{"compound": "Sb2Se2Te", "system": "sheet, -1.5% biaxial strain in its plane", "method": "LDA", "remark": "doubtful", "ionization energy [eV]": 5.37}
{"compound": "LiInTe₂ (lithium indium telluride)", "space_group": "P3m1", "method": "PET-MAD-S 1.6 (machine-learned potential)", "lowest zone-center optical phonon frequency (negative if imaginary) [cm-1]": 33.35}
{"compound": "PtSe₂ (platinum diselenide)", "system": "nanosheet, under an in-plane biaxial strain of +1.5%", "method": "PBEsol+SOC", "electron affinity χ [eV]": 4.41}
{"compound": "BaNi₂As₂", "space_group": "C2/m", "method": "PBE", "a [Å]": 12.33, "lattice constant b [Å]": 4.180, "c-axis lattice parameter [Å]": 4.210, "density ρ [g/cm3]": 6.563, "mean nearest-neighbour (NN) spacing [Å]": 2.566, "lattice angle β of the conventional cell [degrees]": 109.4}
{"compound": "Ga₄Al₂N₃As₃", "space_group": "P3m1", "system": "-1% biaxial strain parallel to (0001)", "method": "r²SCAN", "out-of-plane strain normal to (0001) [%]": 0.667}
{"compound": "CaMg₂I₆", "system": "nanosheet", "method": "PBEsol+D3", "electron affinity χ [eV]": 2.74}
{"compound": "InGa₂Al₃N₆", "space_group": "Cm", "system": "-1.2% biaxial strain parallel to (010)", "method": "PBE", "remark": "doubtful", "m_h* (harmonic average over directions) [mₑ]": 0.930}
{"compound": "TaMoS₄", "space_group": "P6̄m2", "system": "+2.4% biaxial strain parallel to (0001)", "method": "PBE+D3(BJ)", "electronic density of states near the Fermi level (within about 0.2 eV) [states/eV per atom]": 0.406, "strain energy [meV per atom]": 16.22, "average in-plane stress (tensile positive) [GPa]": 6.018}
{"compound": "GaTa", "space_group": "P6₃/mmc", "method": "PBE", "computed bandgap energy [eV]": 0.00}
{"compound": "LaIrGe", "space_group": "I41md", "method": "r2SCAN+SOC", "electronic density of states near the Fermi level (within about 0.2 eV) [states/eV per atom]": 0.469}
{"compound": "β-beryllium oxide", "system": "+2% biaxial strain parallel to (001)", "method": "PBEsol", "volume [Å³ per atom]": 7.4, "expt.": "unstrained BeO (P42/mnm): volume 6.97 Å³/atom (diffraction)"}
{"compound": "ordered Ga₀.₆₂₅Al₀.₃₇₅N", "space_group": "Cm", "method": "PBEsol", "m_e* [mₑ]": 0.22}
{"compound": "ScGa3O6", "space_group": "Cm", "system": "+1% biaxial strain in the (001) plane", "method": "PBEsol", "computed bandgap energy [eV]": 2.73}
{"compound": "YLuTa2O8", "space_group": "P2", "system": "+2.4% biaxial strain in the (010) plane", "method": "r²SCAN", "a [Å]": 5.217, "lattice constant b [Å]": 5.310, "c-axis lattice parameter [Å]": 5.408, "density ρ [g/cm3]": 8.406, "mean nearest-neighbour (NN) spacing [Å]": 1.989, "minimum first-shell distance around Ta [Å]": 1.879}
{"compound": "ordered InGa₀.₅Al₀.₅S₃", "space_group": "P6̄m2", "system": "1.5 GPa", "method": "r²SCAN", "ΔV/V [%]": -1.679}
{"compound": "CrB-type SrSi", "space_group": "Cmcm", "system": "+1.2% biaxial strain in the (100) plane", "method": "PET-OMAD-S (machine-learned potential)", "strain energy [meV per atom]": 2.169, "average in-plane stress (tensile positive) [GPa]": 1.013}